Computed values

Q: What does MACE-MPA-0 (machine-learned potential) give for Cu2AuAl (Fm-3m) (remark: doubtful: the cell is unstable against strain in DFT)?
A: The C11 is 121.5 GPa, the C12 is 144.4 GPa and the C44 is 60.26 GPa.

Task: estimate the PBE+D3(BJ) result for GdOBr (P4/nmm, tetragonal).
Answer: max. atomic spin moment ms 6.770 Bohr magnetons

Q: What does PBE give for LiNiO6I (P312, trigonal)?
A: The cell parameter a is 4.969 Å, the c lattice constant is 4.825 Å, the crystallographic density Dx is 4.644 g/cm3 and the nearest-neighbor distance averaged over all atoms is 1.936 Å.

Q: What does SCAN give for a sheet of InGaSSe (+1.5% biaxial strain in its plane) (remark: without LO-TO splitting)?
A: The maximum zone-center phonon frequency (no LO-TO splitting) is 308 cm-1.

Q: What does r2SCAN give for cinnabar-type HgTe?
A: The harmonic mean of the directional hole effective masses is 0.660 m0, the Hill shear modulus is 9.83 GPa, the isotropic Young's modulus in the Voigt–Reuss–Hill (VRH) scheme is 23.87 GPa, the C11 is 25.36 GPa and the C12 is 3.10 GPa.
In experiments on HgTe (F-43m), the hole mass is 0.5 m_e, the shear modulus is 14.7 GPa and the Young's modulus is 39.4 GPa (290 K, Hill average from single-crystal stiffnesses).

Task: estimate the PBEsol result for ZrSiSe4 (P-4m2, tetragonal).
Answer: average DOS within approximately ±0.2 eV of the Fermi level 0.181 states/eV per atom

Task: estimate the PBEsol result for Hf4CN3 (Cmmm, orthorhombic) (+3% uniaxial deformation along [100]).
Answer: mean atomic volume 11.7 Å³/atom

Q: What does r2SCAN give for anti-CdCl2-type Cs2O (R-3m)?
A: The calculated band gap is 1.31 eV.
In experiments on Cs2O (R-3m), the band gap is 2.0 eV (n-type).